Calculated properties

Q: What does DFT-LDA give for GeBi4Te7 (space group P-3m1, no. 164) ((0001) plane strained biaxially by -3%)?
A: The average volume per atom is 30.6 A^3/atom.

Task: estimate the DFT (PBE) result for LiSr3SbO6 (space group R-3c).
Answer: average volume per atom 14.5 A^3/atom

Q: What does DFT (PBE) give for Sn2GeSi (space group P3m1, no. 156)?
A: The average volume per atom is 28.9 A^3/atom.

Task: estimate the MACE-MPA-0 (machine-learned potential) result for TiMoAgCu2 (space group I4mm, no. 107).
Answer: average volume per atom 14.9 A^3/atom

Q: What does PET-MAD-S 1.6 (machine-learned potential) give for CdHgTe2 (space group P-4m2, no. 115) (under uniaxial strain of +2% in the [100] direction)?
A: The average volume per atom is 35.5 A^3/atom.

Q: What does rev-vdW-DF2 give for Ge4SSe3 (space group Pm, no. 6)?
A: The average volume per atom is 23.0 A^3/atom.

Q: What does MACE-MPA-0 (machine-learned potential) give for YAuSb2 (space group P4/nmm, no. 129)?
A: The average volume per atom is 24.3 A^3/atom.

Task: estimate the GFN1-xTB (tight binding) result for WMoS4 (space group P-3m1, no. 164) (remark: doubtful: it relaxed to a cell whose proportions differ from the given one's by over 8%).
Answer: average volume per atom 17.3 A^3/atom

Q: What does PET-OMat-S (machine-learned potential) give for Ti3SiO4 (space group Imm2)?
A: The average volume per atom is 10.5 A^3/atom.

Q: What does optB88-vdW give for 2H-CuAlO2 (under uniaxial strain of -4.5% in the [0001] direction)?
A: The average volume per atom is 10.0 A^3/atom.
Measurements on unstrained CuAlO2 (P63/mmc) find a volume of 9.99 Å³/atom (diffraction).

Task: estimate the PET-OMat-S (machine-learned potential) result for W3MoSi8 (space group C2/m, no. 12).
Answer: average volume per atom 13.7 A^3/atom

Task: estimate the DFT (PBE) result for TiSnSi2O8 (space group P3, no. 143) (P3 chemical order, 25% hetero-pairs).
Answer: average volume per atom 19.5 A^3/atom

Q: What does r2SCAN meta-GGA give for HfZrMo2N4 (space group Pmm2, no. 25)?
A: The average volume per atom is 10.9 A^3/atom.

Task: estimate the DFT (PBEsol) result for TiPtAl2 (space group Fm-3m).
Answer: average volume per atom 14.8 A^3/atom

Task: estimate the MACE-MPA-0 (machine-learned potential) result for VFe2Co (space group P4/mmm) (+1.5% uniaxial strain along [100]).
Answer: average volume per atom 11.9 A^3/atom

Q: What does vdW-DF-C09 give for MgCd2ZnSe4 (space group Cm)?
A: The average volume per atom is 26.7 A^3/atom.

Q: What does EAM (force field) give for Zr2FeCu3 (space group R-3m, no. 166)?
A: The average volume per atom is 14.0 A^3/atom.

Task: estimate the MACE-MPA-0 (machine-learned potential) result for Mo2CrN3 (space group R-3).
Answer: average volume per atom 9.5 A^3/atom

Task: estimate the DFT-LDA result for TaMo5 (space group P2/m, no. 10) (under uniaxial strain of -1.5% in the [010] direction).
Answer: average volume per atom 15.2 A^3/atom

Task: estimate the DFT (PBEsol) result for Nb2W2Mo3 (space group R3m, no. 160) (external pressure of 10 GPa).
Answer: average volume per atom 15.8 A^3/atom

Q: What does DFT (PBEsol) give for RbO (space group P-62m, no. 189)?
A: The average volume per atom is 20.6 A^3/atom.

Q: What does MACE-MPA-0 (machine-learned potential) give for K2TaNbO6 (space group Pm, no. 6)?
A: The average volume per atom is 13.4 A^3/atom.

Q: What does DFT (PBE) give for TaOS (space group Cmmm, no. 65) (external pressure of 6 GPa)?
A: The average volume per atom is 15.1 A^3/atom.

Task: estimate the SevenNet-0+D3(BJ) (machine-learned potential) result for W2SSeTe2 (space group P3m1, no. 156) ((0001) plane strained biaxially by +3%).
Answer: average volume per atom 22.4 A^3/atom

Q: What does EAM (force field) give for Fe2PtNi9 (space group P4/mmm, no. 123) (under uniaxial strain of +1% in the [100] direction)?
A: The average volume per atom is 11.2 A^3/atom.

Task: estimate the DFT-LDA result for GaAlN2 (space group P4/mmm, no. 123) ((001) plane strained biaxially by -0.8%).
Answer: average volume per atom 8.6 A^3/atom

Task: estimate the PET-OMAD-S (machine-learned potential) result for YSc2AlN4 (space group P1, no. 1) (P1 chemical order, 58% hetero-pairs).
Answer: average volume per atom 11.4 A^3/atom

Task: estimate the PET-OMat-S (machine-learned potential) result for InGaAsSb (space group R3m) (+1% biaxial strain in the (0001) plane).
Answer: average volume per atom 30.3 A^3/atom

Task: estimate the DFT (PBEsol) result for Au3Ge (space group Fm-3m).
Answer: average volume per atom 17.5 A^3/atom

Q: What does PW91 give for B2 ScPt?
A: The average volume per atom is 18.1 A^3/atom.
In the lab, it shows a volume of 17.48 Å³/atom (diffraction).

Task: estimate the PBE+U result for Ba2Mg2CoF10 (space group C2/m).
Answer: average volume per atom 13.9 A^3/atom

Task: estimate the r2SCAN meta-GGA result for bcc Cr (remark: doubtful).
Answer: average volume per atom 11.2 A^3/atom
Experimentally, Cr (Im-3m) has a volume of 11.99 Å³/atom (diffraction).